First-principles data

PBEsol run on Fe3Cu4In (Pmmm), on the lattice of Fe3Rh4In finished: total DOS at the Fermi energy = 0.883 states/eV per atom, electron spin polarization in an energy window around EF = -62.94 %, largest local magnetic moment (spin contribution) = 2.820 μB
LDA run on FeCo2Ni3 (C2/m) finished: total DOS at the Fermi energy = 1.195 states/eV per atom, electron spin polarization in an energy window around EF = -70.84 %, largest local magnetic moment (spin contribution) = 2.528 μB
PBE run on Heusler MgNi2In (Fm-3m) finished: total DOS at the Fermi energy = 0.597 states/eV per atom, ⟨vF⟩ = 5.911 10⁵ m/s
PBEsol run on RuNiAl2 (P4/mmm), +1.2% uniaxial strain along [001] finished: total DOS at the Fermi energy = 0.350 states/eV per atom, ⟨vF⟩ = 5.383 10⁵ m/s, strain energy per atom = 1.489 meV per atom, uniaxial tensile stress (negative in compression) = 3.017 GPa
PBEsol run on SrEuTi2O6 (Fm-3m) finished: total DOS at the Fermi energy = 0.428 states/eV per atom, electron spin polarization in an energy window around EF = 64.63 %, largest local magnetic moment (spin contribution) = 6.468 μB
r2SCAN+rVV10 run on VSSe (P-3m1) finished: total DOS at the Fermi energy = 0.143 states/eV per atom, electron spin polarization in an energy window around EF = -63.01 %, largest local magnetic moment (spin contribution) = 0.995 μB
LDA+SOC run on YInN2 (P4/mmm) finished: total DOS at the Fermi energy = 0.028 states/eV per atom
LDA run on HfCl3 (hafnium(III) chloride) (C2/m) finished: total DOS at the Fermi energy = 0.737 states/eV per atom
vdW-DF-cx run on VGeSi (I4mm) finished: total DOS at the Fermi energy = 0.425 states/eV per atom, ⟨vF⟩ = 4.968 10⁵ m/s
PBE run on YB6 (yttrium hexaboride) (Pm-3m) finished: total DOS at the Fermi energy = 0.123 states/eV per atom
PBEsol run on Pb2CGe (R3m) finished: total DOS at the Fermi energy = 0.261 states/eV per atom, ⟨vF⟩ = 8.077 10⁵ m/s
r2SCAN run on Ge2Ga2Te5 (P-3m1), at 1 GPa finished: total DOS at the Fermi energy = 0.351 states/eV per atom
PBEsol run on HfN (hafnium(III) nitride) (P63/mmc), -1% biaxial strain in the (0001) plane finished: total DOS at the Fermi energy = 0.280 states/eV per atom, strain energy per atom = 5.080 meV per atom, average of the two in-plane principal stresses (tension taken as positive) = -6.613 GPa
PBEsol run on Mn4N (tetramanganese nitride) (Pm-3m) finished: total DOS at the Fermi energy = 1.038 states/eV per atom, electron spin polarization in an energy window around EF = 62.93 %, Voigt–Reuss–Hill shear modulus = 158.5 GPa, Hill-averaged Young's modulus = 391.1 GPa, C11 = 493.6 GPa, C12 = 120.0 GPa
SCAN run on TbAs (terbium monoarsenide) (Fm-3m), -1.5% biaxial strain in the (001) plane finished: total DOS at the Fermi energy = 0.073 states/eV per atom, electron spin polarization in an energy window around EF = 65.36 %, largest local magnetic moment (spin contribution) = 5.887 μB [expt.: unstrained TbAs (Fm-3m): ordered moment = 7.7 μB (powder, for Tb, neutron diffraction)]
r2SCAN run on CdAuP3 (C2/m), -3% biaxial strain in the (010) plane finished: total DOS at the Fermi energy = 0.206 states/eV per atom